crystal & symmetry & functional & remark & result & measured \\
\hline
PdTiSe2 & C2/m, No. 12 & r2SCAN+rVV10 & - & calculated band gap 0.59 eV & - \\
TlAsO3 & P-31c, No. 163 & r2SCAN+rVV10 & - & volume 15.6 Å³ per atom & - \\
ErBi2O4Br & P4/mmm, No. 123 & HSE06 & 4f levels left out & calculated band gap 2.35 eV & - \\
Fe2AuBr8 & C2/m & r2SCAN+U+rVV10 shifted to the HSE06 gap & - & refractive index at long wavelengths 2.34; electronic permittivity 5.50; refractive index at 589 nm 2.67; birefringence at long wavelengths 0.337; birefringence at 589 nm 0.762; onset of direct absorption at 1 per μm 1.18 eV & - \\
Pd5Zn6 & Immm, No. 71 & r²SCAN & - & interband ε2 (0.5 eV) 79; interband ε2 (0.75 eV) 56; interband ε2 (1 eV) 30; interband ε2 (1.25 eV) 22; interband ε2 (1.5 eV) 17; interband ε2 (2 eV) 10 & - \\
Mg3Au2Ga & P4/mmm & r²SCAN & - & width of hyperbolic range 0.00 eV; mean interband ε2 from 800 to 2500 nm 47 & - \\
MnRh4In3 & P4/mmm, No. 123 & r²SCAN & - & field gradient Vzz (Mn) -0.24 ×10²¹ V/m²; field gradient's asymmetry (Mn) 0.00; quadrupole coupling size (Mn) 1.91 MHz; highest NQR line (Mn) 0.572 MHz; field gradient Vzz (Rh) -0.68 ×10²¹ V/m²; field gradient's asymmetry (Rh) 0.63 & - \\
ZnGeP2 & P-4m2 & r²SCAN & - & bulk modulus 85 GPa & ZnGeP2 (I-42d): bulk modulus = 79 GPa (energy-dispersive x-ray diffraction in a diamond anvil cell) \\
Tl3Pb2UTe6 & C2/m, No. 12 & r2SCAN+rVV10 & - & density 7.98 g/cm³ & - \\
Ba12SrCa6 & R-3, No. 148 & r²SCAN & - & mean Bader basin volume (Ba) 53.5 Å³; mean Bader basin volume (Sr) 57.0 Å³; mean Bader basin volume (Ca) 65.9 Å³ & - \\
Ta3O6N & Cm, No. 8 & GW (G0W0@r2SCAN) & - & calculated band gap 3.59 eV & - \\
Sr3GaBi & C2/m & r2SCAN+rVV10 & - & mean Bader charge (Sr) 1.20 e; mean Bader charge (Ga) -1.57 e; mean Bader charge (Bi) -2.03 e & - \\
Rb2TlMg2Br7 & I4/mmm, No. 139 & HSE06 & - & calculated least direct gap 5.03 eV; calculated band gap with spin-orbit coupling 4.47 eV; calculated least direct gap with spin-orbit coupling 4.71 eV & - \\
Ag2HgO4 & I41/a & r2SCAN shifted to the HSE06 gap & - & calculated onset above band gap 0.00 eV; onset of direct absorption at 10 per μm 2.67 eV; direct absorption at 589 nm 7.7 per μm; efficiency of an ideal solar cell 0.5 μm thick by direct absorption 24.9 % & - \\
Ba2Ag3In6 & P-62m, No. 189 & r²SCAN & - & electrons per atom (filled shells, Ba 5p) 6.0; band centre from the Fermi level (filled shells, Ba 5p) -13.87 eV; electrons per atom (filled shells, Ag 4d) 9.8; band centre from the Fermi level (filled shells, Ag 4d) -5.04 eV; electrons per atom (filled shells, In 5s) 1.3; band centre from the Fermi level (filled shells, In 5s) -5.22 eV & - \\
Nb4Ni & Fmmm, No. 69 & r²SCAN & - & formation energy -0.04 eV per atom & - \\
CsNaMoO4·2H2O & P212121 & r2SCAN shifted to the HSE06 gap & - & refractive index at long wavelengths 1.66; electronic permittivity 2.76; refractive index at 589 nm 1.69; birefringence at long wavelengths 0.021; birefringence at 589 nm 0.022; Abbe number 38 & - \\
PbYAgS3 & C2/m, No. 12 & r²SCAN & - & mean electron effective mass 0.33 electron masses & - \\
LaMg11Rh & C2/m, No. 12 & r²SCAN & - & field gradient Vzz (La) -5.80 ×10²¹ V/m²; field gradient's asymmetry (La) 0.92; quadrupole coupling size (La) 28.9 MHz; highest NQR line (La) 5.63 MHz; field gradient Vzz (Rh) -2.58 ×10²¹ V/m²; field gradient's asymmetry (Rh) 0.21 & - \\
Mn2PtAuSb2 & R3m, No. 160 & r²SCAN & - & resistivity times mean free path along worst axis 26.9 ×10⁻¹⁶ Ω m²; spin polarisation of current 94 % & - \\
Ni3Pt & Imm2, No. 44 & r²SCAN & - & mean Bader charge (Ni) 0.19 e; mean Bader charge (Pt) -0.57 e & - \\
Nb3Ru2 & P4/mmm & r²SCAN & - & nearest neighbours (Nb–Ru) 2.73 Å; nearest neighbours (Nb–Nb) 2.79 Å & - \\
MgIr4Zn2Ga & P4/mmm, No. 123 & r²SCAN & - & elastic constant (C11) 367 GPa; elastic constant (C12) 120 GPa; elastic constant (C13) 160 GPa; elastic constant (C33) 308 GPa; elastic constant (C44) 124 GPa; elastic constant (C66) 80.6 GPa & - \\
La2Ni4AlSn3 & P-4m2, No. 115 & r²SCAN & - & calculated band gap with spin-orbit coupling 0.00 eV & - \\